Computed values

- CsRuIrAs$_{2}$ [P4$_{2}$/mmc]: r2SCAN meta-GGA cell volume per atom 24.4 Å3/atom
- CaCl$_{2}$ [I4/m]: HSE06 hybrid DFT cell volume per atom 34.8 Å3/atom; vs measured: CaCl2 (Pnnm): volume 28.09 Å³/atom (diffraction)